Simulation summary

With PBEsol, we obtain for CdMgNF (P3m1) (at 1.5 GPa) (remark: without LO-TO splitting) a highest zone-center phonon frequency of 567 cm⁻¹.
With PBEsol, we obtain for defect chalcopyrite cadmium gallium telluride (I-4) (-2% biaxial strain in the (100) plane) a hole mass (harmonic mean over directions) of 0.184 m_e, an energy relative to the unstrained cell of 4.444 meV/atom and a mean in-plane stress, positive in tension of -1.108 GPa.
With SevenNet-l3i5 (machine-learned potential), we obtain for HfCrF6 (Fm-3m) a volume of 17.6 Å³ per atom.
With MACE-MPA-0 (machine-learned potential), we obtain for ScBi2FeO6 (R3) (+1.2% uniaxial strain along [0001]) a volume of 13.8 Å³ per atom.
With LDA, we obtain for Al2YN3 (Cm) a calculated band gap of 2.15 eV.
Calculations on AlScYN3 (Imm2) with WC yield a hole mass (harmonic mean over directions) of 0.381 m_e.
With MACE-MPA-0 (machine-learned potential), we obtain for AlTaO4 (I-4m2) a formation energy of -3.04 eV per atom.
Calculations on rutile nickel fluoride (P4_2/mnm) with r²SCAN yield a shear modulus (Hill average) of 42.55 GPa, a Young's modulus (Hill average) of 115.1 GPa, a largest spin moment on one atom of 1.739 μB, a Poisson's ratio (Hill average) of 0.352 and a longitudinal speed of sound in a polycrystal of 6.199 km/s. Measurements on NiF2 (P42/mnm) find a shear modulus of 45.9 GPa (rutile, 300 K, Hill average from single-crystal elastic constants, ultrasonic pulse), an ordered moment of 2 μB (tetragonal, for Ni, 23 K), a Poisson's ratio of 0.331 (rutile, 300 K, Hill average from single-crystal elastic constants, ultrasonic pulse) and a longitudinal speed of sound of 6.147 km/s (rutile, 300 K, isotropic Hill average from single-crystal elastic constants, ultrasonic pulse).
Calculations on V2ScYSi4S4 (I4mm) (+2.4% biaxial strain in the (001) plane) with LDA yield a density of states within about 0.4 eV of the Fermi level of 0.490 states/eV per atom.
Calculations on ZnTe (P63mc) (-0.5% uniaxial strain along [0001]) with PBEsol yield a volume of 27.7 Å³ per atom. When unstrained ZnTe (F-43m) is measured, the volume is 28.08 Å³/atom (diffraction).
With PBE+D3(BJ), we obtain for Hg3CdBr8 (P-42m) (-1% biaxial strain in the (001) plane) a lattice constant a of 5.853 Å, a lattice constant c of 11.58 Å, a density of 5.665 g/cm³, a mean distance to the nearest neighbour of 2.650 Å, a shortest distance from Br to its first shell of neighbours of 2.630 Å and a longest distance from Br to its first shell of neighbours of 2.665 Å.
Calculations on L10 CuNi (P4/mmm) (+1% uniaxial strain along [110]) with PBEsol yield a calculated band gap of 0.00 eV.